{"formula": "β-PdCl2", "sg": "R-3", "xc": "HSE", "calculated energy band gap [eV]": 2.54}
{"formula": "CeI6Sn", "sg": "P-31c", "xc": "r²SCAN+rVV10", "volumetric mass density [g/cm^3]": 5.03, "energy relative to competing phases [meV per atom]": 86, "cohesive energy per atom [eV atom⁻¹]": 3.04}
{"formula": "Mg3O4V", "sg": "Cmmm", "xc": "HSE", "net spin moment [μB per atom]": 0.00}
{"formula": "KNaSe", "sg": "Pnma", "xc": "r²SCAN", "volume [Å³/atom]": 28.0, "expt.": "volume = 28.00 Å³/atom (diffraction)"}
{"formula": "CsCoO2", "sg": "Pna21", "case": "double counting: following, kelvin: 600", "xc": "PBEsol+DMFT at 600 K, paramagnetic", "DMFT bandgap Eg in the PM phase [eV]": 2.1, "maximum single-axis long-lived local moment of the paramagnetic phase from DMFT [Bohr magnetons]": 3.6, "largest equal-time local moment along one axis in DMFT [Bohr magnetons]": 3.66}
{"formula": "MnS2", "sg": "P-4m2", "xc": "GGA-PBE", "largest site-resolved magnetic moment [Bohr magnetons]": 1.33, "μ_0M_s [T]": 0.00, "magnitude of the spin polarisation P at the Fermi energy [%]": 0.0, "ferromagnetic stabilization energy relative to the lowest competing magnetic order [meV per magnetic atom]": -77.1, "expt.": "MnS2 (pyrite, Pa-3): ordered moment = 5 μB (for Mn)"}
{"formula": "antifluorite Cl6K2Pt", "xc": "r²SCAN+rVV10", "net spin moment [μB per atom]": 0.00}
{"formula": "Br4CsIn", "sg": "P4/n", "xc": "r²SCAN+rVV10", "net spin moment [μB per atom]": 0.00}